Simulation summary

Task: estimate the GGA-PBEsol result for tetragonal ordered In0.4Al0.6N (I-4m2).
Answer: theoretical bandgap 1.11 eV

Task: estimate the r²SCAN result for LiVOsSn (F-43m).
Answer: directional harmonic mean hole mass ⟨1/mh*⟩⁻¹ 0.576 m_e

Q: What does r²SCAN give for monoclinic GaAlTe3 (Cc)?
A: The directional harmonic mean hole mass ⟨1/mh*⟩⁻¹ is 0.754 m_e and the maximum phonon frequency at Γ (simulation cell) is 349.8 cm-1.

Task: estimate the GGA-PBEsol result for CdTe (cadmium(II) telluride) (at 3 GPa).
Answer: atomic volume 32.2 Å³/atom
Measurements on CdTe (F-43m) at ambient pressure find a volume of 34.01 Å³/atom (diffraction).

Task: estimate the PBEsol+SOC result for trigonal BaIrSnO6 (P312) (on the lattice of BaIrGeO6).
Answer: magnetization M 0.21 μ_B/atom

Task: estimate the PET-MAD-S 1.6+D3(BJ) (machine-learned potential) result for monoclinic Ra3Sr3S5O (Cm).
Answer: polycrystalline transverse sound velocity 2.206 km s⁻¹ and Debye temperature derived from elastic moduli 236.1 K

Task: estimate the r²SCAN result for hexagonal YTaB4 (P6/mmm) (on the lattice of YVB4).
Answer: theoretical bandgap 0.00 eV

Task: estimate the r2SCAN+rVV10 result for rhombohedral SrNiAgZn (R3m).
Answer: D(E) averaged from about 0.2 eV below to about 0.2 eV above EF 0.457 states/eV per atom and Fermi velocity averaged over the Fermi surface 5.555 10⁵ m/s

Task: estimate the GGA-PBEsol result for tetragonal Hf4PtCo (P4/mmm).
Answer: polycrystalline transverse sound velocity 1.988 km s⁻¹ and Debye temperature derived from elastic moduli 253.3 K

Q: What does PET-OMAD-S (machine-learned potential) give for tetragonal SrIr2Si2 (I4/mmm)?
A: The bulk elastic modulus is 115 GPa.

Q: What does PBEsol+DMFT give for SrPd2SiAs (I4mm)?
A: The largest lasting magnetic moment of any d shell in the paramagnetic regime is 0.010 Bohr magnetons, the largest instantaneous d-electron local moment is 0.696 Bohr magnetons and the m*/m_band is 1.015.

Task: estimate the r²SCAN result for trigonal YAu2AgGa2 (P-3m1).
Answer: (ρλ)_c 11.86 10⁻¹⁶ Ω m²

Q: What does GGA-PBEsol give for Sc2Fe2Al (Immm)?
A: The lowest optical phonon frequency at Γ (imaginary shown as negative) is 167.6 cm-1.

Q: What does r²SCAN give for cubic VAg3 (Pm-3m) (on the lattice of VPd3)?
A: The magnetization M is 0.90 μ_B/atom.

Task: estimate the PET-MAD-S 1.6+D3(BJ) (machine-learned potential) result for cubic TaRuP (F-43m) (remark: without LO-TO splitting).
Answer: maximum zone-center phonon frequency (no LO-TO splitting) 306 cm-1

Q: What does HSE give for D019 Ti3Sn?
A: The lowest optical phonon frequency at Γ (imaginary shown as negative) is 89.85 cm-1.

Task: estimate the HSE12 result for orthorhombic Ta4CuPtAl4 (Amm2).
Answer: theoretical bandgap 0.00 eV

Q: What does SevenNet-l3i5 (machine-learned potential) give for tetragonal Ag3Sc2Au2Zn (P-4m2)?
A: The modulus of rigidity (Hill average) is 21.55 GPa, the Hill-averaged Young's modulus is 60.36 GPa, the C11 is 122.0 GPa, the C12 is 80.14 GPa, the C13 is 96.94 GPa and the C33 is 124.3 GPa.

Task: estimate the HISS result for BaAs2P (C2/m).
Answer: theoretical Eg (direct) 1.691 eV and directional harmonic mean hole mass ⟨1/mh*⟩⁻¹ 0.524 m_e

Q: What does GGA-PBEsol give for spinel tin(IV) nitride (remark: without LO-TO splitting)?
A: The maximum zone-center phonon frequency (no LO-TO splitting) is 717 cm-1.

Task: estimate the HSE result for cubic YCo4Ga (F-43m).
Answer: formation energy per atom -0.28 eV atom⁻¹

Q: What does vdW-DF give for tetragonal PtNi2Al3 (P4/mmm)?
A: The atomic volume is 13.6 Å³/atom.

Q: What does r²SCAN give for monoclinic ordered Mo2.5W0.5Pt (C2/m)?
A: The mean Mo–neighbor distance (12 nearest neighbors) is 2.824 Å and the mean W–neighbor distance (12 nearest neighbors) is 2.820 Å.

Q: What does r²SCAN give for Cs3HF2 (P-3m1)?
A: The maximum phonon frequency at Γ (simulation cell) is 687.6 cm-1.

Q: What does r²SCAN give for cubic Y2PtCd (Fm-3m)?
A: The D(E) averaged from about 0.2 eV below to about 0.2 eV above EF is 0.522 states/eV per atom and the Fermi velocity averaged over the Fermi surface is 5.232 10⁵ m/s.

Q: What does PET-OMAD-S (machine-learned potential) give for monoclinic Zn4SSe2Te (C2/m)?
A: The formation energy per atom is -0.38 eV atom⁻¹.

Q: What does AM05 give for Mg2LaScMn4Al2 (C222)?
A: The formation energy per atom is 0.19 eV atom⁻¹.

Task: estimate the r²SCAN result for trigonal ordered Rb0.5K2.5P (P3m1).
Answer: atomic volume 35.8 Å³/atom

Q: What does HSE give for monoclinic CsGaTe2 (C2/c)?
A: The theoretical Eg (direct) is 2.454 eV.

Q: What does BEEF-vdW give for RhCu8 (I4/mmm)?
A: The atomic volume is 12.6 Å³/atom.

Q: What does HSE give for trigonal YSc3In2N6 (P3m1) (+4.5% biaxial strain in the (10-10) plane)?
A: The c is 16.59 Å, the crystallographic density Dx is 5.702 g/cm3, the mean distance to the closest neighbouring atom is 2.263 Å, the minimum distance from Y to its nearest neighbors is 2.362 Å, the maximum distance from Y to its first-shell neighbors is 2.430 Å and the out-of-plane strain normal to (10-10) is -2.239 %.

Q: What does MACE-MPA-0 (machine-learned potential) give for Rb2LaYTe4 (P2/m)?
A: The atomic volume is 40.1 Å³/atom.